In experiments on Pt5Ga3 (Cmmm), the volume is 14.74 Å³/atom (diffraction). At the GAM level, orthorhombic Pt5Ga3 (space group Pbam) shows a volume per atom of 15 A^3/atom.

At the hybrid DFT (HSE06) level, tetragonal Pb2ClF5 (space group I4mm) shows a calculated energy band gap of 3.3 eV.

At the BEEF-vdW level, monoclinic Zr8N7 (space group C2/m) shows a near-Fermi-level density of states (DOS, window half-width ≈ 0.4 eV) of 0.340 states/eV per atom.

According to N12, Sn substituting for Ru in BiRuF6 (space group R-3) (1 in 4) has a cell spin magnetic moment of 2 μ_B and a maximum atom-resolved spin moment of 0.565 μ_B.

According to rVV10, a tetragonal BaMgPt2Al(100) slab (space group I-4m2) (slab thickness = 4.3 Å) (remark: doubtful: it includes the strain energy of another functional's geometry) has a surface energy σ of 1.0 J/m2.

At the DFT (r2SCAN) level, a monoclinic V3PtN(100) slab (space group C2/m) (slab thickness = 4.4 Å) shows an average distance from each atom to its closest neighbor of 2.068 Å, a film thickness measured between the outermost atomic centers of 2.217 Å and a minimum distance between any two atoms of 1.928 Å.

According to HISS, the point defect V_Zn⁰ in hexagonal Sc3Co2Zn3 (space group P-62m) (supercell size: 24 atoms) has a near-Fermi-level density of states (DOS, window half-width ≈ 0.4 eV) of 0.497 states/eV per atom.

According to DFT (PBEsol), beta-zinc orthoarsenite has an average nearest-neighbor distance around As (CN = 3) of 1.791 Å.

According to DFT (r2SCAN), hexagonal VSn (space group P6/mmm) (remark: doubtful: the average over energy may be far from the value at the Fermi level itself, and can even change the other way) has a near-Fermi-level density of states (DOS, window half-width ≈ 0.2 eV) of 0.763 states/eV per atom.

At the hybrid DFT (HSE06) level, tetragonal LaPdNiSb2 (space group P4/nmm) (remark: doubtful: it includes the strain energy of another functional's geometry) shows a ΔHf of -1.0 eV/atom.

At the DFT (PBEsol) level, the (0001) surface plane of hexagonal SnBr2 (tin(II) bromide) (space group P6_3/m) (slab thickness = 8.8 Å) shows a surface energy σ of 0.1 J/m2.

According to HSE06+D3(BJ), a sheet of monoclinic Nb2Sn3S7Se3 (space group Cm) (2-layer slab) (remark: doubtful: this k-mesh is coarse for a metal) has a VBM depth below vacuum of 5.8 eV.

According to BLYP, a tetragonal ScHf4N4(001) slab (space group I4/m) (slab thickness = 6.7 Å) has an E_vac − EF of 1.8 eV.

According to MS0, an A15 molybdenum(001) slab (slab thickness = 8.1 Å) (remark: doubtful) has a near-Fermi-level density of states (DOS, window half-width ≈ 0.2 eV) of 0.854 states/eV per atom.

According to PET-OMat-S (machine-learned potential), tetragonal LaIr2GaGe (space group P4/nmm) has a G_Hill of 41.12 GPa, a Hill-averaged Young's modulus of 112.3 GPa, an elastic tensor component C11 of 187.8 GPa, an elastic tensor component C12 of 113.6 GPa, an elastic tensor component C13 of 116.2 GPa and an elastic tensor component C33 of 188.6 GPa.

At the DFT (PBEsol) level, hexagonal Mg4IrPtAl2 (space group P-6m2) shows a near-Fermi-level density of states (DOS, window half-width ≈ 0.2 eV) of 0.433 states/eV per atom, a G_Hill of 47.26 GPa, a Hill-averaged Young's modulus of 122.1 GPa, an elastic tensor component C11 of 183.7 GPa, an elastic tensor component C12 of 92.15 GPa and an elastic tensor component C13 of 59.00 GPa.